Calculated properties

CdTe (R3m) by SCAN+rVV10 => volume 34.5 Å³ per atom; vs measured: CdTe (F-43m): volume = 34.01 Å³/atom (diffraction)
BaPb2Br5Cl (Cm) by DFT-r2SCAN => volume 36.5 Å³ per atom
LaGa2Al2 (Fmmm) by DFT-HSE06 => volume 20.4 Å³ per atom
Sr3PbO4 (Amm2) by DFT-r2SCAN => volume 17.4 Å³ per atom
L12 TiAl3 (Pm-3m), -0.5% uniaxial strain along [110] by PET-OMAD-S (machine-learned potential) => volume 15.3 Å³ per atom
Mn4Fe3Ni (P4/mmm) by MACE-MPA-0 (machine-learned potential) => volume 11.6 Å³ per atom
Zr2CdN (Cmcm) by DFT-HSE06 => volume 16.9 Å³ per atom
3R-MoSe2 (R3m), +1.5% uniaxial strain along [1-100] by DFT (LDA) => volume 19.8 Å³ per atom
CdZnS2 (Pmn21) by DFT (LDA) => volume 20.9 Å³ per atom
NaAgCdGeSe4 (I-4), +1% uniaxial strain along [100] by DFT-HSE06 => volume 27.8 Å³ per atom
Hf2SiPTe2 (P-4m2) by rVV10 => volume 23.0 Å³ per atom
IrO2 (P42/mnm), +1.5% uniaxial strain along [001] by optB88-vdW => volume 11.0 Å³ per atom; vs measured: unstrained IrO2 (P42/mnm): volume = 10.68 Å³/atom (diffraction)